* AlInN2 (P2/m): r2SCAN cell volume per atom 10.5 Å3/atom
* MoAl12 (Im-3): SevenNet-l3i5 (machine-learned potential) cell volume per atom 16.8 Å3/atom
* Ba2Mg3HfZrCo2 (Pm): PBE cell volume per atom 25.4 Å3/atom
* L10 NiPt (P4/mmm): PBE cell volume per atom 13.4 Å3/atom
* Hg2Zn3S2Te3 (Cm): SevenNet-l3i5+D3(BJ) (machine-learned potential) cell volume per atom 27.3 Å3/atom
* high-temperature tetragonal niobium oxide phosphate: SevenNet-l3i5+D3(BJ) (machine-learned potential) cell volume per atom 12.4 Å3/atom [measured: NbPO5 (P4/n): volume 11.97 Å³/atom (diffraction)]
* Na3In (Fm-3m): PBE cell volume per atom 30.0 Å3/atom
* strontium nitride fluoride (Sr2NF) (R-3m): PET-MAD-S 1.6 (machine-learned potential) cell volume per atom 19.1 Å3/atom
* B1 yttrium mononitride: PBEsol cell volume per atom 14.3 Å3/atom [measured: volume 14.50 Å³/atom (diffraction)]
* Al3GaAs2Sb2 (Pmm2): PET-MAD-S 1.6 (machine-learned potential) cell volume per atom 26.0 Å3/atom
* TaNi3 (Pmmn): EAM (force field) cell volume per atom 11.9 Å3/atom [measured: volume 12.22 Å³/atom (diffraction)]
* Al2InGaN2As2 (Cmm2): MACE-MPA-0 (machine-learned potential) (remark: doubtful: it relaxed to a cell whose proportions differ from the given one's by over 8%) cell volume per atom 17.3 Å3/atom
* Ga2ScAlO6 (Cm): PBE cell volume per atom 11.2 Å3/atom
* Sn4As3 (R-3m): PBE cell volume per atom 26.1 Å3/atom [measured: volume 24.76 Å³/atom (diffraction)]
* potassium chloride (KCl) (Pm-3m): PBE cell volume per atom 28.2 Å3/atom [measured: KCl (Fm-3m): volume 30.94 Å³/atom (diffraction)]
* La2YScO6 (Cm): LDA cell volume per atom 13.6 Å3/atom
* Ti3Pt3Ge2Si (P3m1): PET-OMat-S (machine-learned potential) cell volume per atom 17.6 Å3/atom
* LaYAl2O6 (P4/mmm): MACE-MPA-0+D3(BJ) (machine-learned potential) cell volume per atom 10.5 Å3/atom
* Al3InGa2N6 (P1): PBE cell volume per atom 11.8 Å3/atom
* cubic cadmium selenide (F-43m): LDA cell volume per atom 27.5 Å3/atom [measured: CdSe (P63mc): volume 28.05 Å³/atom (diffraction)]
* MgAlInS4 (Imma): PBE cell volume per atom 21.1 Å3/atom
* zinc-blende CdS (F-43m): r2SCAN cell volume per atom 25.4 Å3/atom [measured: volume 24.81 Å³/atom (diffraction)]
* MnRh (Pm-3m): PBEsol cell volume per atom 13.3 Å3/atom [measured: volume 14.10 Å³/atom (diffraction)]
* SnSi3 (P2/m): PBEsol cell volume per atom 23.1 Å3/atom